Calculated properties

We ran DD-r2SCANH on TiSi3C4 (space group No. 38) (under uniaxial strain of +0.75% in the [010] direction) and found that its calculated energy gap is 2.36 eV. We ran SCAN+rVV10 on ZrZn2 (space group No. 189) and found that its calculated energy gap is 0.00 eV. In the lab, ZrZn2 (phase not stated) shows a band gap of 0 eV (a metal, no gap). When La4YLiS8 (space group No. 82) is calculated with r2SCAN, the calculated energy gap is 2.24 eV. We ran r2SCAN+D3(BJ) on GaAl3P4 (space group No. 156) and found that its calculated energy gap is 2.03 eV. We ran B3PW91 on Al4P3Sb (space group Amm2) (-3.6% uniaxial strain along [100], other dimensions held) and found that its calculated energy gap is 0.96 eV. When InGaAlN3 (space group P3m1) (at 5 GPa) is calculated with HSE06, the calculated energy gap is 2.05 eV. When CrGeS2 (space group No. 166) is calculated with HSE12s (remark: not the ground state), the calculated energy gap is 0.00 eV. When spinel ZnGa2O4 (under uniaxial strain of -1.5% in the [111] direction) is calculated with HSE06, the calculated energy gap is 4.42 eV. We ran r2SCAN on VRuCoSi3 (space group No. 160) (+2% (0001) biaxial strain, out-of-plane dimension fixed) and found that its calculated energy gap is 0.00 eV. We ran HSE06 on KNaCu2Se2 (space group No. 164) ((0001) plane strained biaxially by -1%) and found that its calculated energy gap is 1.22 eV. We ran PBE0-1/3 on KYS2 (space group No. 166) and found that its calculated energy gap is 4.63 eV. Measurements on KYS2 (R-3m) find a band gap of 4.01 eV (doped, band edge in photoluminescence excitation). When CaPt3B (space group P4mm) is calculated with r2SCAN, the calculated energy gap is 0.00 eV. When In5PAs4 (space group No. 119) is calculated with PBEsol+D3(BJ), the calculated energy gap is 0.00 eV. When AuCu3Hg4 (space group No. 123) is calculated with r2SCAN, the calculated energy gap is 0.00 eV. We ran HSE06 on Zn2AlGa3O8 (space group No. 166) and found that its calculated energy gap is 4.74 eV. We ran DD-r2SCANH on NaRhSSe (space group No. 160) and found that its calculated energy gap is 1.43 eV.